DFT results

According to DFT (r2SCAN), Cd5Se3Te2 [R3m] (-0.75% uniaxial strain along [0001]) has a volume per atom of 31.2 A^3/atom. At the HSE12 level, TaMg$_{2}$O$_{3}$ [#164] shows a volume per atom of 9.6 A^3/atom. At the DFT (PBEsol) level, AlRuTi [#189] shows a volume per atom of 14.8 A^3/atom. According to r2SCAN+SOC, Ti4GaSn [C2/m] has a volume per atom of 17.2 A^3/atom. At the MACE-MPA-0 (machine-learned potential) level, CsScCdBr6 [P312] shows a volume per atom of 41.4 A^3/atom. According to hybrid DFT (HSE06), Al$_{4}$CuRu [#166] has a volume per atom of 16.4 A^3/atom. At the DFT (PBEsol) level, Ru2N [Pnnm] shows a volume per atom of 11.2 A^3/atom. At the DFT (r2SCAN) level, RbAsCl$_{2}$F$_{2}$ [#5] shows a volume per atom of 29.0 A^3/atom. At the hybrid DFT (HSE06) level, Al$_{5}$PtCo$_{4}$ [#123] shows a volume per atom of 11.8 A^3/atom. According to DFT (PBEsol), Ga$_{2}$Ni$_{9}$Ge [#164] has a volume per atom of 11.0 A^3/atom. According to rVV10, Sn$_{2}$S$_{3}$Se [#2] has a volume per atom of 25.0 A^3/atom. According to mBEEF, In3AlAs2Bi2 [P3m1] has a volume per atom of 31.6 A^3/atom. At the r2SCAN+D3(BJ) level, boron arsenide [#166] shows a volume per atom of 13.7 A^3/atom. When BAs (F-43m) is measured, the volume is 13.63 Å³/atom (diffraction). According to hybrid DFT (HSE06), Au$_{4}$Sc$_{3}$Zr [#107] has a volume per atom of 20.2 A^3/atom. At the PET-OMat-S (machine-learned potential) level, lanthanum vanadate [#125] (at 3 GPa) shows a volume per atom of 13.4 A^3/atom. In the lab, LaVO4 (P21/c) at ambient pressure shows a volume of 13.90 Å³/atom (293 K, diffraction). According to rigid-ion Morse (force field), Zr$_{3}$Zn$_{2}$O$_{8}$ [#12] has a volume per atom of 13.0 A^3/atom. According to DFT (r2SCAN), VZrCrRu [P4mm] (remark: doubtful) has a volume per atom of 15.2 A^3/atom. According to DFT (PBEsol), half-Heusler SnAuSc has a volume per atom of 22.0 A^3/atom. As measured, it has a volume of 22.04 Å³/atom (diffraction). At the r2SCAN+rVV10 level, Hf$_{3}$Se [#63] shows a volume per atom of 19.8 A^3/atom. At the HSE06+D3(BJ) level, Ga$_{2}$Cu$_{2}$S$_{3}$Te [#156] shows a volume per atom of 19.6 A^3/atom. At the vdW-DF-cx level, SnBi4Se7 [P-3m1] shows a volume per atom of 28.4 A^3/atom. According to hybrid DFT (HSE06), TaNb3N4 [Cm] has a volume per atom of 10.7 A^3/atom. According to DFT (r2SCAN), AlGa$_{4}$AgTe$_{8}$ [#111] has a volume per atom of 31.5 A^3/atom. According to DFT (r2SCAN), FeTa$_{5}$ [#123] (-1.2% biaxial strain in the (100) plane) has a volume per atom of 16.7 A^3/atom. At the DFT (PBEsol) level, Al$_{3}$Ag$_{2}$Sc [#191] shows a volume per atom of 17.6 A^3/atom. At the BLYP level, Cu$_{2}$AuNi [#160] shows a volume per atom of 14.1 A^3/atom. At the DFT (r2SCAN) level, MgCdTe2 [P-4m2] shows a volume per atom of 34.5 A^3/atom. At the WC level, molybdenum phosphide [#187] (+1.5% biaxial strain in the (0001) plane) shows a volume per atom of 14.6 A^3/atom. When unstrained MoP (P-6m2) is measured, the volume is 14.35 Å³/atom (diffraction). At the DFT (PBEsol) level, Be$_{2}$Cd$_{2}$S$_{3}$Se [#25] shows a volume per atom of 19.6 A^3/atom. According to DFT (PBEsol), NiSi [Fm-3m] has a volume per atom of 12.8 A^3/atom. When NiSi (Pnma) is measured, the volume is 12.15 Å³/atom (diffraction). According to SG4, TiPtO4 [I41md] has a volume per atom of 10.7 A^3/atom. According to DFT (PBEsol), FeMn$_{2}$V$_{3}$ [#123] has a volume per atom of 11.4 A^3/atom.